When Lu3AlO6 in R-3 is calculated with PBE (remark: doubtful: it includes the strain energy of another functional's geometry), the ΔEf is -3.4 eV atom⁻¹.

When ordered Sn0.5Si0.25Ge0.25O2 in Immm is calculated with SCAN, the volume is 10 Å3/atom.

When a (010) film of TiIrSi2 (≈9-Å-thick layer with the outermost Si substituted by Al, indices in the ordered crystal's lattice basis) is calculated with PBE, the work function φ is 4.2 eV.

We ran LDA on neutral Mo_Se in MoSeTe in P-6m2 (24-site supercell) (remark: doubtful) and found that its total spin moment per cell is 1.999 μ_B.

We ran PBE on the (100) face of KMnP in P4/nmm (film 5.7 angstroms in thickness) (remark: not the ground state) and found that its net magnetization is 0.8 μB/atom.

When a (11-20) film of InAl2N3 (≈10-Å-thick layer with the outermost In substituted by Y, indices in the ordered crystal's lattice basis) is calculated with HSE06@PBE, the theoretical lowest direct bandgap is 2.516 eV.

We ran SevenNet-0+D3(BJ) (machine-learned potential) on ordered Ge1.5Si1.5N4 in Cc and found that its ΔEf is -0.7 eV atom⁻¹.

We ran rSCAN on the (0001) face of dhcp cobalt (film 13.9 angstroms in thickness) and found that its electronic DOS in a window of about ±0.2 eV centered on the Fermi energy is 0.711 states/eV per atom, its spin polarization near the Fermi level is -64.27 % and its largest atomic spin magnetic moment is 1.945 μ_B.

When the (10-10) face of Ir2AlSi2 in P-3m1 (film 7.1 angstroms in thickness) is calculated with PBE, the electronic DOS in a window of about ±0.2 eV centered on the Fermi energy is 0.347 states/eV per atom.

When neutral V_La (site 7 of 7) in La7RuPdTe2 in Cm (vs. pure elements, 33 atoms/cell) is calculated with r2SCAN+rVV10 (remark: doubtful: it includes the strain energy of another functional's geometry), the defect formation enthalpy ΔHf is 1.8 eV.

When the (11-20) face of MgAl7 in R-3m (film 5.8 angstroms in thickness) is calculated with PBEsol (remark: doubtful), the electronic DOS in a window of about ±0.2 eV centered on the Fermi energy is 0.472 states/eV per atom.

We ran PBE on a neutral H interstitial in MgZnO2 in P3m1 (36-atom cell, from the pure elements) and found that its defect formation enthalpy ΔHf is 1.6 eV.

We ran PBEsol on RuNi2Al3 in Cmmm and found that its volume is 12 Å3/atom.

When ordered SnPbSe0.5S1.5 in I4/mmm is calculated with PBEsol, the volume is 25 Å3/atom.

When neutral V_Mo in a sheet of molybdenum disulphide (36-atom simulation cell, biaxially strained in-plane by +1.5%) is calculated with PBE, the VBM depth below vacuum is 5.7 eV.

We ran PBE on SnSi2C3 in Imm2 and found that its lowest optical-branch frequency at the BZ center (negative for an imaginary mode) is 191.7 cm^-1.

We ran PBEsol on TaP4 in C2/c and found that its a is 5.350 Å, its b-axis lattice constant is 11.42 Å, its c-axis lattice parameter is 5.911 Å, its ρ is 5.983 g cm⁻³, its average nearest-neighbor distance is 2.260 Å and its conventional unit cell angle β is 110.4 degrees.

We ran PBE on a sheet of BC17 (remark: doubtful: the moment doesn't fit the electron count, so bands are partly filled on this k-mesh) and found that its largest atomic spin magnetic moment is 0.050 μ_B.

When the (110) face of chalcopyrite cadmium germanium phosphide (film 10.1 angstroms in thickness) is calculated with PBEsol, the average nearest-neighbor distance is 2.361 Å, the separation of the film's two opposite outermost atomic planes is 9.064 Å and the minimum interatomic distance is 2.230 Å.

When neutral Ga_Sc in Sc3Al2GaN6 in R3 (vs. pure elements, 24 atoms/cell) is calculated with r2SCAN+D3(BJ) (remark: doubtful: it includes the strain energy of another functional's geometry), the defect formation enthalpy ΔHf is 2.5 eV.

We ran SevenNet-l3i5 (machine-learned potential) on wilkmanite (Ni3Se4) in C2/m and found that its volume is 17 Å3/atom. In the lab, it shows a volume of 16.79 Å³/atom (diffraction).

We ran PW91 on Pb3Ge2Si in P3m1 and found that its electronic DOS in a window of about ±0.2 eV centered on the Fermi energy is 0.157 states/eV per atom.

We ran rev-vdW-DF2 on a sheet of hexagonal graphite (carbon) (N = 4 layers) and found that its cleavage energy is 0.4 J m-2.

We ran HSE06 on half-Heusler TiPtGe in F-43m and found that its theoretical lowest direct bandgap is 2.591 eV.